DFT results

1. Sc(SeO3)Br (space group No. 62): HSE06 hybrid DFT theoretical smallest direct band-gap energy Eg,dir 4.84 eV, bandgap calculated with spin–orbit coupling (SOC) 4.77 eV
2. Cd3(TeO3)2Br2 (space group No. 12): HSE06 hybrid DFT theoretical smallest direct band-gap energy Eg,dir 3.92 eV, bandgap calculated with spin–orbit coupling (SOC) 3.74 eV, theoretical minimum direct band gap with spin-orbit coupling 3.90 eV
3. PdCr2O6 (space group Pnnm): HSE06 hybrid DFT theoretical smallest direct band-gap energy Eg,dir 2.15 eV
4. Ca2CoNbO6 (space group P21/m): HSE06 hybrid DFT theoretical smallest direct band-gap energy Eg,dir 3.10 eV
5. LiSrAlSb2 (space group No. 156): HSE06 hybrid DFT theoretical smallest direct band-gap energy Eg,dir 0.44 eV, bandgap calculated with spin–orbit coupling (SOC) 0.22 eV, theoretical minimum direct band gap with spin-orbit coupling 0.22 eV
6. LaP3O9·3H2O (space group No. 174): HSE06 hybrid DFT theoretical smallest direct band-gap energy Eg,dir 7.66 eV, bandgap calculated with spin–orbit coupling (SOC) 7.31 eV
7. ordered Hg0.5Cd0.5Se (space group No. 8): GW (G0W0 from HSE06) theoretical smallest direct band-gap energy Eg,dir 0.85 eV, VBM quasiparticle weight Z 0.74, quasiparticle weight at the conduction band minimum 0.77, bandgap calculated with spin–orbit coupling (SOC) 0.76 eV, theoretical minimum direct band gap with spin-orbit coupling 0.76 eV
8. Sr4GaMoO8 (space group No. 65): HSE06 hybrid DFT theoretical smallest direct band-gap energy Eg,dir 1.59 eV
9. SrZnB2O5 (space group C2): HSE06 hybrid DFT theoretical smallest direct band-gap energy Eg,dir 6.06 eV, bandgap calculated with spin–orbit coupling (SOC) 5.53 eV
10. 2H beta-GaSe: GW (G0W0 from r²SCAN) theoretical smallest direct band-gap energy Eg,dir 2.22 eV, VBM quasiparticle weight Z 0.78, quasiparticle weight at the conduction band minimum 0.80, bandgap calculated with spin–orbit coupling (SOC) 2.19 eV, theoretical minimum direct band gap with spin-orbit coupling 2.19 eV [experimental value: smallest direct gap 1.97 eV (powder, diffuse reflectance), band gap 2.0 eV]
11. Rb2CoCl4 (space group Pnma): HSE06 hybrid DFT theoretical smallest direct band-gap energy Eg,dir 4.59 eV
12. CsTiBr4 (space group No. 15): HSE06 hybrid DFT theoretical smallest direct band-gap energy Eg,dir 2.94 eV
13. CH3CsN2O (space group P212121): HSE06 hybrid DFT theoretical smallest direct band-gap energy Eg,dir 5.82 eV, bandgap calculated with spin–orbit coupling (SOC) 5.82 eV
14. RbAu(IO3)4 (space group No. 5): HSE06 hybrid DFT theoretical smallest direct band-gap energy Eg,dir 3.75 eV, bandgap calculated with spin–orbit coupling (SOC) 3.77 eV, theoretical minimum direct band gap with spin-orbit coupling 3.79 eV [experimental value: band gap 2.5 eV]
15. BiCuIrO5 (space group Cc): HSE06 hybrid DFT theoretical smallest direct band-gap energy Eg,dir 1.02 eV
16. SrCuNb2O6F (space group No. 119): HSE06 hybrid DFT theoretical smallest direct band-gap energy Eg,dir 1.43 eV, bandgap calculated with spin–orbit coupling (SOC) 1.28 eV, theoretical minimum direct band gap with spin-orbit coupling 1.41 eV
17. ordered LiTa0.5Nb0.5RuGe (space group No. 115): HSE06 hybrid DFT theoretical smallest direct band-gap energy Eg,dir 2.05 eV, bandgap calculated with spin–orbit coupling (SOC) 1.02 eV, theoretical minimum direct band gap with spin-orbit coupling 1.94 eV
18. Pb4Ga4GeS12 (space group P-421c): HSE06 hybrid DFT theoretical smallest direct band-gap energy Eg,dir 3.25 eV, bandgap calculated with spin–orbit coupling (SOC) 2.83 eV, theoretical minimum direct band gap with spin-orbit coupling 2.96 eV [experimental value: band gap 2.35 eV (optical spectrum)]
19. C14H12F2N6O2S (space group No. 2): HSE06 hybrid DFT theoretical smallest direct band-gap energy Eg,dir 3.81 eV, bandgap calculated with spin–orbit coupling (SOC) 3.78 eV
20. C15H11NO2 (space group No. 2): r²SCAN+rVV10 theoretical smallest direct band-gap energy Eg,dir 2.75 eV
21. VW3Se8 (space group No. 187): HSE06 hybrid DFT theoretical smallest direct band-gap energy Eg,dir 0.41 eV
22. HgTi2I6 (space group No. 12): HSE06 hybrid DFT theoretical smallest direct band-gap energy Eg,dir 1.61 eV, bandgap calculated with spin–orbit coupling (SOC) 1.36 eV
23. Ba2YRhO6 (space group No. 225): HSE06 hybrid DFT theoretical smallest direct band-gap energy Eg,dir 1.35 eV
24. SrMg2Hf2O7 (space group No. 139): r2SCAN meta-GGA theoretical smallest direct band-gap energy Eg,dir 4.76 eV, bandgap calculated with spin–orbit coupling (SOC) 4.26 eV
25. C4H9N3O6 (space group No. 1): HSE06 hybrid DFT theoretical smallest direct band-gap energy Eg,dir 5.59 eV, bandgap calculated with spin–orbit coupling (SOC) 5.56 eV
26. C12H16F6O6 (space group No. 18): HSE06 hybrid DFT theoretical smallest direct band-gap energy Eg,dir 7.12 eV, bandgap calculated with spin–orbit coupling (SOC) 7.07 eV
27. GaCrF4 (space group No. 15): HSE06 hybrid DFT theoretical smallest direct band-gap energy Eg,dir 2.65 eV
28. CaGa2SiO6 (space group No. 15): HSE06 hybrid DFT theoretical smallest direct band-gap energy Eg,dir 5.13 eV, bandgap calculated with spin–orbit coupling (SOC) 4.95 eV
29. AgCuZnSnSe4 (space group No. 82): r²SCAN+rVV10 theoretical smallest direct band-gap energy Eg,dir 0.11 eV, bandgap calculated with spin–orbit coupling (SOC) 0.07 eV [experimental value: AgCuZnSnSe4 (alloy, I-4): band gap 1.12 eV (film)]
30. ordered Cs0.5K0.5BF4 (space group No. 166): r2SCAN meta-GGA theoretical smallest direct band-gap energy Eg,dir 9.02 eV
31. AgIn2Te3At (space group No. 8): HSE06 hybrid DFT theoretical smallest direct band-gap energy Eg,dir 1.10 eV, bandgap calculated with spin–orbit coupling (SOC) 0.87 eV, theoretical minimum direct band gap with spin-orbit coupling 0.87 eV
32. Na2Cu2PaSe4 (space group No. 12): HSE06 hybrid DFT theoretical smallest direct band-gap energy Eg,dir 1.60 eV